Computed values

crystal, space group, case, theory, remark, result, measured
tetragonal Cu2 Hg1 Te4 Ti1, No. 121, -, PET-OMAD-S (machine-learned potential), -, formation enthalpy -0.2 eV per atom, -
monoclinic Br4 Cl1 I1 Ti2, No. 6, -, r2SCAN+D3(BJ), -, density 4.112 g/cm^3; mean nearest-neighbor separation 2.523 Å; length of lattice vector a 6.571 Å; unit-cell edge length b 5.988 Å; lattice parameter c 6.699 Å; lattice angle β of the conventional cell 117.7 °, -
monoclinic tin sesquioxide, No. 12, -2% isotropic strain within the (001) plane, LDA, -, total energy per atom referenced to zero strain 5.542 meV per atom; half-trace of the in-plane stress tensor (compression negative) -3.150 GPa, -
tetragonal gallium(III) selenide, No. 109, -, SOGGA, -, theoretical min. direct gap 1.778 eV, "Ga2Se3 (α, sphalerite, F-43m): smallest direct gap 2.1 eV"
monoclinic Bi2 Cd2 Sr1, No. 12, keeping the SrZn2Bi2 lattice, HSE12s, -, theoretical VBM–CBM gap 0.2 eV, -
orthorhombic As1 Ga2 In1 Sb2, No. 44, uniaxial strain ε = +4.5% along [001], PBEsol, -, "total energy per atom referenced to zero strain 10.07 meV per atom; σ (uniaxial, tension positive) 2.607 GPa", -
orthorhombic ruthenium diboride, -, -, optB86b-vdW, -, average volume per atom 9 Å³/atom, volume 8.97 Å³/atom (diffraction)
SrAgIn, Imm2, -, HSE06, -, average volume per atom 28 Å³/atom, -
K2NiF4-type Rb2MgF4, No. 139, uniaxial strain ε = +1% along [100], r2SCAN+D3(BJ), -, average volume per atom 16 Å³/atom, -
rhombohedral potassium calcium iodide, No. 148, -, r2SCAN, -, formation enthalpy -1.9 eV per atom, -
monoclinic Hf3 Lu1 Pd4, No. 8, -, r2SCAN, -, average nearest-neighbor distance around Lu (CN = 7) 2.867 Å; average nearest-neighbor distance around Hf (CN = 7) 2.828 Å, -
fergusonite lutetium tantalate, No. 15, -, r2SCAN, without LO-TO splitting, highest-frequency Γ mode without LO–TO splitting 824 1/cm, -